Calculated properties

According to DFT (PBEsol), Ti3NbB4 (Cm) has a volume of 11 Å³ per atom. According to DFT (PBEsol), wurtzite BeS has a volume of 14 Å³ per atom. According to GAM, Ba2Mg2P2O (I4/mmm) has a volume of 23 Å³ per atom. According to DFT-LDA, NiCu2Sn (P4/mmm) has a volume of 13 Å³ per atom. As measured, NiCu2Sn (Fm-3m) has a volume of 13.26 Å³/atom (diffraction). According to DFT (PBEsol), Al2PSb (R3m) has a volume of 25 Å³ per atom. According to vdW-DF2, Sn2Pt2S6TeSe (Cm) has a volume of 25 Å³ per atom. At the DFT (PBEsol) level, beta-MgAgSb (P4/nmm) (+1.5% biaxial strain in the (100) plane) shows a volume of 22 Å³ per atom. Measurements on unstrained MgAgSb (I-4c2) find a volume of 22.27 Å³/atom (diffraction). At the HSE06 hybrid DFT level, Fe9Ge (C2/m) (at 10 GPa) shows a volume of 12 Å³ per atom.